First-principles data

## AgCrTe2 (space group Cm)
rMS-RPBEl results
remark: not the ground state; doubtful: it includes the strain energy of another functional's geometry
energy of formation: -0.21 eV/atom

## GdRu2Si2 (space group I4/mmm)
HISS results
net moment: 1.44 μB/atom
experimental value: saturation moment per atom 1.4 μB (ThCr2Si2-type tetragonal, forced ferromagnetic, single crystal, 5 K, magnetization)